DFT results

Formula, Space group, System, observed, Method, Remark, net magnetic moment μ [μB per atom]
TiRhCoGa, F-43m, -, -, revTPSS, not the ground state, 0.25
GeMgMn2O6, "R3, #146", -, -, PBEsol, not the ground state, 0.80
intermetallic Fe3Ni2, "P-3m1, #164", -, "Fe0.6Ni0.4 (alloy, Fm-3m): saturation moment per atom = 1.78 μB (magnetisation)", rSCAN, -, 2.10
Fe2S6Te, "P42/mnm, #136", -, -, optB88-vdW, -, 0.49
AlB2Mn2 MAB phase, -, "+2.4% biaxial strain in the (100) plane, other dimensions held", -, HSE06, "doubtful: the cells may be in different spin or electronic states, so their differences needn't come from the stated change", 1.08
lanthanum manganese iridium arsenide (La2MnIr3As4), "P-4m2, #115", -, -, HSE06, -, 0.42
plutonium rhodium silicide (PuRh2Si2), "I4/mmm, #139", +1% biaxial strain in the (100) plane, -, r2SCAN, not the ground state, 1.09
chromium telluride (Cr3Te4), "C2/m, #12", -, saturation moment per atom = 0.986 μB (monoclinic), r2SCAN, -, 1.43
GeRhF6, R-3, -, -, BEEF-vdW, -, 0.12
CuV2O6, P-1, +1% uniaxial strain along [001], -, PBEsol, -, 0.11
Pt3Ni4, C2/m, -, -, LDA, -, 0.46
intermetallic MnAu3, "Pm-3m, #221", -, -, PBEsol, not the ground state, 1.08